According to r²SCAN, alpha-SrSiO₃ (remark: doubtful) has an orientationally averaged effective hole mass (harmonic average) of 4.256 mₑ.
According to N12, Cs₄Na₂SbP (P6̄m2) (remark: doubtful) has an orientationally averaged effective hole mass (harmonic average) of 0.671 mₑ.
As measured, SiC (6H, P63mc) has a hole mass of 1 m_e (p-type, Hall measurements). At the mBJ level, 15R-SiC shows an orientationally averaged effective hole mass (harmonic average) of 0.617 mₑ.
According to TM, C₃₀H₃₆Br₂N₂O₄ (P1̄) (remark: doubtful) has an orientationally averaged effective hole mass (harmonic average) of 3.742 mₑ.
According to GGA-PBEsol, Sr₄Ca₂SnGeS₈ (C2/m) has an orientationally averaged effective hole mass (harmonic average) of 0.697 mₑ.
At the GGA-PBEsol level, Tl2NbO3F (I4mm) (-1.5% uniaxial strain along [100]) (remark: doubtful) shows an orientationally averaged effective hole mass (harmonic average) of 0.833 mₑ.
At the MGGAC level, Cd₄GeSiO₈ (P2/m) (+1.6% biaxial strain in the (010) plane) shows an orientationally averaged effective hole mass (harmonic average) of 1.798 mₑ.
According to rVV10, C₉H₄Cl₃IO (P1̄) has an orientationally averaged effective hole mass (harmonic average) of 2.500 mₑ.
According to r2SCAN+D4, As2SSe2 (C2/m) (at 1 GPa) has an orientationally averaged effective hole mass (harmonic average) of 0.436 mₑ and a median optical transition energy E_med of 3.010 eV.
At the r2SCAN+rVV10 level, C₁₀H₈N₂ (P2₁/c) (at 3 GPa) shows an orientationally averaged effective hole mass (harmonic average) of 2.442 mₑ.
At the DFT-LDA level, C₁₈H₁₀F₃NO₆S₄ (P1̄) (at 2 GPa) (remark: doubtful) shows an orientationally averaged effective hole mass (harmonic average) of 2.683 mₑ.
At the optB88-vdW level, CIN (Pmmn) shows an orientationally averaged effective hole mass (harmonic average) of 1.082 mₑ.
At the r²SCAN level, Cs₂Cu₂HfSe₄ (C2) (remark: doubtful: the gap is so narrow that the bands may be inverted) shows an orientationally averaged effective hole mass (harmonic average) of 1.786 mₑ.
At the mBEEF level, ordered MgSe₀.₅S₀.₅ (P4̄m2) (remark: doubtful) shows an orientationally averaged effective hole mass (harmonic average) of 0.742 mₑ.
According to r²SCAN, Bi₂SiN₂O₂ (P3̄m1) has an orientationally averaged effective hole mass (harmonic average) of 1.189 mₑ and a median optical transition energy E_med of 4.982 eV.
According to r²SCAN, Cs₂PbTe₂ (Ibam) (-1.2% biaxial strain in the (001) plane) (remark: doubtful) has an orientationally averaged effective hole mass (harmonic average) of 1.016 mₑ.
According to GGA-PBEsol, Ba₂CuO₂F (R3̄m) (remark: doubtful) has an orientationally averaged effective hole mass (harmonic average) of 5.097 mₑ.
At the DFT-LDA level, BeCd6Te7 (R3) shows an orientationally averaged effective hole mass (harmonic average) of 0.152 mₑ.
At the r²SCAN level, Ba₂SnO₂S₂ (P2₁/m) shows an orientationally averaged effective hole mass (harmonic average) of 0.969 mₑ.
At the r2SCAN+D3(BJ) level, C4H6N2Se4 (P-1) (at 1 GPa) (remark: doubtful) shows an orientationally averaged effective hole mass (harmonic average) of 1.490 mₑ.
At the GGA-PBEsol level, zinc blende BeS (-1% biaxial strain in the (001) plane) shows an orientationally averaged effective hole mass (harmonic average) of 0.466 mₑ, an energy difference ΔE with respect to the unstrained lattice of 1.740 meV atom⁻¹ and a direction-averaged in-plane stress σip (positive for tension) of -1.784 GPa.
According to GGA-PBEsol, YSc2Ga2N5 (R3m) has an orientationally averaged effective hole mass (harmonic average) of 0.656 mₑ.
At the revTPSS level, PbTa₂O₆ (P4/mmm) (remark: doubtful) shows an orientationally averaged effective hole mass (harmonic average) of 1.052 mₑ.
According to GGA-PBEsol, Pb₂Mg₃S₄Se (R3m) has an orientationally averaged effective hole mass (harmonic average) of 1.948 mₑ.
At the r²SCAN level, In₂Al₂P₃Sb (Cm) shows an orientationally averaged effective hole mass (harmonic average) of 0.238 mₑ, a G_VRH of 37.23 GPa, a modulus of elasticity (Hill average) of 94.72 GPa, a Poisson's ratio (Hill) of 0.272 and an empirical Vickers hardness estimate of 5.622 GPa.
As measured, unstrained Ni2SiO4 (Pnma) has an ordered moment of 2.03 μB (for Ni, 2 K, neutron powder diffraction). According to r²SCAN, Ni₂SiO₄ spinel (+1% biaxial strain in the (001) plane) has an orientationally averaged effective hole mass (harmonic average) of 1.351 mₑ, a maximum spin magnetic moment on a single atom of 1.666 μB, an energy difference ΔE with respect to the unstrained lattice of 2.119 meV atom⁻¹ and a direction-averaged in-plane stress σip (positive for tension) of 3.881 GPa.
At the r²SCAN level, BAl₂P₂As (P3m1) shows an orientationally averaged effective hole mass (harmonic average) of 0.325 mₑ, a G_VRH of 60.58 GPa, a modulus of elasticity (Hill average) of 150.5 GPa, a single-crystal elastic constant C11 of 177.6 GPa and a single-crystal elastic constant C12 of 52.82 GPa.
According to TASK, Ag2MgSiO4 (I-4) (at 4 GPa) (remark: doubtful) has an orientationally averaged effective hole mass (harmonic average) of 2.451 mₑ.
At the optB88-vdW level, Mg3N2 (P-3m1) (+3% biaxial strain in the (11-20) plane) shows an orientationally averaged effective hole mass (harmonic average) of 0.348 mₑ.
Measurements on CdS (wurtzite, P63mc) find a hole mass of 0.8 m_e. According to HSE03, zinc blende CdS (F4̄3m) has an orientationally averaged effective hole mass (harmonic average) of 0.361 mₑ.
At the HSE level, CsCl-type CsBr (Pm3̄m) (-2.4% biaxial strain in the (110) plane) (remark: doubtful) shows an orientationally averaged effective hole mass (harmonic average) of 1.195 mₑ.
At the GGA-PBEsol level, K2PtI3Br (Amm2) (remark: doubtful) shows an orientationally averaged effective hole mass (harmonic average) of 2.176 mₑ.